HSE06 run on AlB2-type magnesium diboride finished: DOS near EF (about ±0.2 eV) = 0.196 states/eV per atom, Fermi velocity averaged over the Fermi surface = 9.235 10⁵ m/s
SCAN run on tetragonal BaNaP in P4/nmm finished: theoretical smallest direct gap = 0.840 eV
LDA run on rhombohedral Zn4CdSe5 in R3m finished: theoretical band gap = 0.75 eV; vs experiment: Cd0.2Zn0.8Se (alloy, zincblende, F-43m): band gap = 2.37 eV (film, 300 K, spectroscopic ellipsometry)
PBEsol+SOC run on cubic ZnIrBa2O6 in Fm-3m, at 3 GPa (remark: not the ground state) finished: net spin moment = 0.00 μ_B/atom
rMS-RPBEl run on Pt3CuAl2 in P3m1, +3.6% biaxial strain in the (0001) plane finished: volume per atom = 15.2 Å3/atom
SG4 run on cubic ZnCd3S4 in P-43m finished: theoretical smallest direct gap = 1.276 eV
PET-OMat-S (machine-learned potential) run on Hg4SiGe3Te4 in P3m1, -0.75% biaxial strain in the (0001) plane finished: volume per atom = 29.5 Å3/atom
HSE06 run on pyrite-type cobalt phosphosulfide finished: ΔEf = -0.60 eV/atom
PBEsol run on tetragonal Ag3ScCa2 in P4/mmm finished: DOS near EF (about ±0.4 eV) = 0.719 states/eV per atom
PET-OMAD-S (machine-learned potential) run on trigonal Sn3Pb3S2Se4 in P-3m1 (remark: without LO-TO splitting) finished: ω_max(Γ) = 209 cm^-1
PET-OMat-S (machine-learned potential) run on trigonal W2InAlO8 in P-3m1 finished: softest optical mode frequency at q = 0 (negative if unstable) = 28.43 cm^-1
r2SCAN run on tetragonal PbYO2Cl in I4mm finished: ΔEf = -2.57 eV/atom
HSE06 run on Ag2HgSnS2Se2 in Fmm2, -1.2% biaxial strain in the (001) plane finished: volume per atom = 26.3 Å3/atom
PBEsol run on hexagonal Cu2Cd2SiGe in P-6m2 finished: softest optical mode frequency at q = 0 (negative if unstable) = -61.95 cm^-1
PET-OMat-S (machine-learned potential) run on NiAu3 in P63/mmc finished: ΔEf = 0.07 eV/atom
PBEsol run on orthorhombic CuSrO2 in Cmcm, at 5 GPa (remark: without LO-TO splitting) finished: ω_max(Γ) = 593 cm^-1; vs experiment: CuSrO2 (Cmcm) at ambient pressure: highest zone-centre phonon = 580 cm⁻¹ (single crystal, polarized far-infrared reflectivity fit)